Mn2Cr6Co in Immm
functional: GGA-PBEsol
density of electronic states g(E) within roughly 0.4 eV on either side of the Fermi level: 1.256 states/eV per atom
spin polarization near the Fermi level: 4.54 %
maximum spin magnetic moment on a single atom: 1.400 μB

Ta2CuS4 in P3m1
functional: r2SCAN+D3(BJ)
unit-cell parameter a: 3.345 angstrom
unit-cell parameter c: 12.63 angstrom

delta-Al₃Pd₂
functional: HSEsol
density of electronic states g(E) within roughly 0.4 eV on either side of the Fermi level: 0.203 states/eV per atom

VInMgCl₆(11-20) surface in P312, 12.6 Å thick film
functional: r2SCAN+rVV10
valence band maximum below the vacuum level: 6.25 eV

PtPd₃Ge₂(001) surface in C2/c, 5.7 Å thick film
functional: GGA-PBEsol
remark: doubtful: this method may have relaxed the cell to another structure than the given one
γ_surf: 1.44 J/m²

In₃CuAu₁₂ in P4/mmm, neutral Au vacancy (site 2 of 5), 32-atom supercell, referenced to the pure elements
functional: WC
remark: doubtful: it includes the strain energy of another functional's geometry
ΔE_f: 0.70 eV

Cr4NiGaS8 in I-4m2, Se substituting for S (next to 3 Cr and 1 Ni), 1 in 16
functional: PET-OMat-S (machine-learned potential)
substitution energy E_sub: 0.41 eV

Cu₆Pt₅Ni₃Co₂ in P1
functional: PET-OMat-S (machine-learned potential)
cell volume per atom: 12.8 Å^3/atom

InMg₇ in Fm-3m, neutral Mg vacancy (next to 12 Mg), magnesium-rich, 64 atoms/cell
functional: MS-PBEl
remark: doubtful
ΔE_f: 1.12 eV

TaVSi2As2 in P4mm, neutral Ta-on-As antisite (next to 4 As, 4 Ta and 1 V), 24-atom cell
functional: MS-PBEl
density of electronic states g(E) within roughly 0.4 eV on either side of the Fermi level: 0.311 states/eV per atom

ScNi2Ga in Fm-3m
functional: PET-OMat-S (machine-learned potential)
cell volume per atom: 13.8 Å^3/atom
experimental value: volume = 13.67 Å³/atom (diffraction)

Zr₂HfS₃Se₃ in R3, two-dimensional crystal, 2 monolayers
functional: HSE06+D3
calculated band-gap energy: 1.39 eV

Cu₄Y in I4/mmm
functional: r²SCAN
unit-cell parameter a: 5.815 angstrom
unit-cell parameter c: 4.500 angstrom

MoTa₂N₃(10-10) surface in P-62m, 13.4 Å thick film
functional: r2SCAN+SOC
work function Φ: 4.70 eV

tetragonal zirconium dioxide, Zn-for-Zr substitution, 1 out of 8
functional: PBEsol+SOC
net μ_spin per cell: 1.997 μB
maximum spin magnetic moment on a single atom: 0.201 μB
maximum on-site orbital magnetic moment (absolute value): 0.011 μB

Ba₄OBr₆ in P6₃mc, Cs-for-Ba substitution (10-fold site), 1 out of 16
functional: HSE06
unit-cell parameter a: 10.46 angstrom
unit-cell parameter c: 7.994 angstrom
average distance from the dopant site to its nearest neighbor: 3.011 angstrom
volume change per atom: 1.108 %